Calculated properties

Formula & Theory & Volume per atom [Å³ per atom] & lab value \\
\hline
tetragonal Cr5Si3 & vdW-DF2 & 12 & volume 12.18 Å³/atom (diffraction) \\